Calculations on monoclinic digallium triselenide (-0.8% isotropic strain within the (001) plane) with r²SCAN yield a softest optical mode frequency at q = 0 (negative if unstable) of 55.71 cm⁻¹, an average ε<sub>∞</sub> of 7.039 and a long-wavelength index of refraction (isotropic average) of 2.653. In the lab, unstrained Ga2Se3 (F-43m) shows a refractive index of 2.7 (Wemple-DiDomenico fit to the index from reflectance below the gap). In the lab, unstrained Ga2Se3 (phase not stated) shows an electronic permittivity of 8.9. With r²SCAN, we obtain for CdZn4O5 (I-4m2) a modulus of rigidity (Hill average) of 32.49 GPa, an aggregate Young's modulus Y (VRH) of 90.50 GPa, an elastic constant C<sub>11</sub> of 203.8 GPa, an elastic constant C<sub>12</sub> of 85.06 GPa and an elastic constant C<sub>13</sub> of 130.1 GPa. With r²SCAN, we obtain for TaNiCo<sub>4</sub> (F-43m) a net magnetic moment μ of 1.04 μB/atom. Calculations on Cs<sub>3</sub>PS<sub>3</sub> (R3m) with GGA-PBEsol yield an elastic constant C<sub>33</sub> of 48.35 GPa, an elastic constant C<sub>44</sub> of 8.28 GPa, a ν<sub>H</sub> of 0.282, a polycrystalline longitudinal sound velocity of 2.555 km s⁻¹, a transverse sound velocity v<sub>t</sub> of the polycrystalline aggregate of 1.408 km s⁻¹ and a Debye temperature derived from elastic moduli of 146.2 K.